How well do first-principles methods describe CaMg3SiN4 (I41/a)?

Volume. Calculations give 11.98 Å³/atom with r2SCANh, 12.03 Å³/atom with DFT-HSE06 and 12.05 Å³/atom with DFT-r2SCAN. Measurements give 12.18 Å³/atom (293 K, diffraction).